Computed values

tetragonal W₃MoO₁₂ (I4mm, #107), at a pressure of 3 GPa by CHGNet 0.3.0 (machine-learned potential) → mean atomic volume 14.2 Å³ per atom
hexagonal iron monoxide (FeO) (P6₃/mmc, #194) by PBEsol (remark: doubtful) → mean atomic volume 11.1 Å³ per atom [experiment: FeO (R-3m): volume = 10.07 Å³/atom (8 K, diffraction)]
anti-ReO3 tricopper nitride, under biaxial strain of +1.6% in the (110) plane by PET-OMAD-S+D3(BJ) (machine-learned potential) → mean atomic volume 13.2 Å³ per atom [experiment: unstrained Cu3N (Pm-3m): volume = 13.87 Å³/atom (diffraction)]
YOF (P4/nmm) by PBEsol+U → mean atomic volume 11.4 Å³ per atom [experiment: YOF (R-3m): volume = 13.10 Å³/atom (diffraction)]
rhombohedral Pb₄SSe₂Te (R3m, #160), ordered, space group R3m, 10% unlike pairs by GFN1-xTB (tight binding) → mean atomic volume 26.3 Å³ per atom
tetragonal MoPt₂Cu (I4/mmm, #139) by EAM (force field) → mean atomic volume 14.3 Å³ per atom
UAl2 (Fd-3m), +2.4% uniaxial strain along [001] by PET-OMat-S (machine-learned potential) → mean atomic volume 19.5 Å³ per atom
rhombohedral SrSnZr₂O₆ (R3, #146) by r2SCAN → mean atomic volume 15.9 Å³ per atom
W4S7Te (P3m1) by r2SCAN+D3(BJ) → mean atomic volume 18.8 Å³ per atom
tetragonal TiCoNi₂ (P4/mmm, #123), under biaxial strain of -1% in the (001) plane by PBEsol → mean atomic volume 11.0 Å³ per atom
trigonal HfMoVTe₆ (P3m1, #156) by rev-vdW-DF2 → mean atomic volume 26.3 Å³ per atom
orthorhombic BaSrZr₂O₆ (Amm2, #38) by rigid-ion Morse (force field) (remark: doubtful) → mean atomic volume 14.6 Å³ per atom
bcc SF6 (Im-3m), at 6 GPa by r2SCAN+D3(BJ) (remark: doubtful: the pseudopotential, basis or grid may have caused an error) → mean atomic volume 11.1 Å³ per atom [experiment: SF6 (C2/m) at ambient pressure: volume = 12.64 Å³/atom (diffraction)]
cobaltite (cobalt arsenide sulfide) by PBEsol → mean atomic volume 13.9 Å³ per atom [experiment: volume = 14.49 Å³/atom (diffraction)]
tetragonal Pb₃CdSe₄ (P4/mmm, #123), under biaxial strain of -1% in the (100) plane by r2SCAN-L → mean atomic volume 27.9 Å³ per atom
hexagonal TiPdNiAl (P6̄m2, #187), under biaxial strain of -2% in the (101̄0) plane by PBEsol → mean atomic volume 13.9 Å³ per atom